Simulation summary

With DFT (PBE), we obtain for HfTaC2 in R-3m (+2.4% uniaxial strain along [1-100], other dimensions held) a mean density of states in a window of roughly ±0.2 eV centred on EF of 0.285 states/eV per atom, a ⟨vF⟩ of 7.254 10⁵ m/s and a longitudinal stress in uniaxial tension (+) or compression (−) of 12.25 GPa.
Calculations on cubic BaFeO₃ with MS2 yield a mean density of states in a window of roughly ±0.2 eV centred on EF of 0.221 states/eV per atom and a spin polarization near the Fermi level of -22.71 %.
Experiment gives MnO2 (P42/mnm) an ordered moment of 2.34 μB (for Mn). With DFT (PBE), we obtain for MnO2 in Pnnm a mean density of states in a window of roughly ±0.2 eV centred on EF of 0.176 states/eV per atom and a maximum local spin moment of 2.339 μ_B.
Calculations on tetragonal SrSnGe₂ in P4/mmm (at p = 0.5 GPa) with r2SCAN+D3(BJ) (remark: doubtful) yield a mean density of states in a window of roughly ±0.2 eV centred on EF of 0.499 states/eV per atom and a ⟨vF⟩ of 6.018 10⁵ m/s.